{"formula": "CuAlAs2P2", "sg": "C2, no. 5", "case": "-0.5% (001) biaxial strain", "xc": "PET-MAD-S 1.6 (machine-learned potential)", "strain-induced change in total energy [meV atom⁻¹]": 0.460, "average of the two in-plane principal stresses (tension taken as positive) [GPa]": -0.764}
{"formula": "ZrWC2", "sg": "P-6m2", "case": "+2% biaxial strain in the (0001) plane", "xc": "r²SCAN", "DOS near EF (about ±0.2 eV) [states/eV per atom]": 0.577, "Fermi-surface average of vF [10⁵ m/s]": 2.949, "strain-induced change in total energy [meV atom⁻¹]": 17.58, "average of the two in-plane principal stresses (tension taken as positive) [GPa]": 11.37}
{"formula": "ordered In0.5Ga0.5S", "sg": "P-6m2, no. 187", "xc": "optB88-vdW", "effective mass of electrons [mₑ]": 0.14}
{"formula": "chromium disulfide", "sg": "R-3m, no. 166", "xc": "rev-vdW-DF2", "remark": "doubtful", "atomic volume [Å³/atom]": 17.3}
{"formula": "FeCoPdCu", "sg": "Pmmm", "case": "-3% biaxial strain in the (001) plane", "xc": "GGA-PBEsol", "DOS near EF (about ±0.2 eV) [states/eV per atom]": 0.798, "Fermi-surface average of vF [10⁵ m/s]": 2.804, "spin polarization near the Fermi level [%]": -59.05, "largest local spin magnetic moment μ_spin [μ_B]": 2.870, "strain-induced change in total energy [meV atom⁻¹]": 22.48, "average of the two in-plane principal stresses (tension taken as positive) [GPa]": -10.73}
{"formula": "MnP-type tungsten phosphide", "xc": "AM05", "DOS near EF (about ±0.2 eV) [states/eV per atom]": 0.410}
{"formula": "ordered Ge0.2Si0.8C", "sg": "Cm, no. 8", "case": "+3% axial strain along [010] at fixed cross-section", "xc": "GFN1-xTB (tight binding)", "strain-induced change in total energy [meV atom⁻¹]": 12.13, "uniaxial stress σ (positive in tension) [GPa]": 11.05}
{"formula": "MgNiCl4", "case": "sheet", "xc": "GGA-PBEsol", "ionization energy [eV]": 6.72}
{"formula": "LiCrS2", "sg": "C2/m", "case": "+0.5% uniaxial strain along [001]", "xc": "r²SCAN", "magnetic moment per atom [μB/atom]": 0.00}
{"formula": "zirconium disulfide", "case": "sheet, strained +2% along both in-plane axes", "xc": "r²SCAN", "remark": "without LO-TO splitting", "ω_max(Γ) [cm⁻¹]": 331}
{"formula": "MnFe2Pd4Ni5", "sg": "Pmm2, no. 25", "case": "-1% (001) biaxial strain", "xc": "GGA-PBEsol", "cell parameter a [Å]": 3.597, "cell length b [Å]": 3.634, "lattice parameter c [Å]": 11.18, "crystal density [g cm⁻³]": 10.06, "nearest-neighbor distance averaged over all atoms [Å]": 2.546, "shortest Ni–X distance (X in the first shell) [Å]": 2.524}
{"formula": "1T-tin diselenide", "sg": "P-3m1, no. 164", "experimental value": "formation enthalpy = -124.7 kJ/mol (298 K)", "xc": "optB88-vdW", "formation energy from the elements [eV/atom]": -0.29}
{"formula": "WZ indium phosphide", "case": "+3.6% axial strain along [0001] at fixed cross-section", "experimental value": "InP (P63mc): band gap = 1.42 eV (nanostructure, 300 K, photoluminescence)", "xc": "PBE0@PBE", "computed Eg [eV]": 1.65}
{"formula": "Ti2Nb5", "sg": "C2/m, no. 12", "xc": "MACE-MPA-0 (machine-learned potential)", "remark": "without LO-TO splitting", "ω_max(Γ) [cm⁻¹]": 173}
{"formula": "PtFe", "sg": "Pm-3m, no. 221", "experimental value": "PtFe (P4/mmm): formation enthalpy = -46 kJ/mol, or -0.2384 eV/atom (high-temperature direct synthesis calorimetry)", "xc": "r²SCAN", "remark": "not the ground state; doubtful: it includes the strain energy of another functional's geometry", "formation energy from the elements [eV/atom]": -0.16}
{"formula": "Mg4As2O9", "sg": "P-3, no. 147", "case": "ordered, space group P-3, 67% unlike pairs", "xc": "optB86b-vdW", "remark": "doubtful: it includes the strain energy of another functional's geometry", "formation energy from the elements [eV/atom]": -2.24}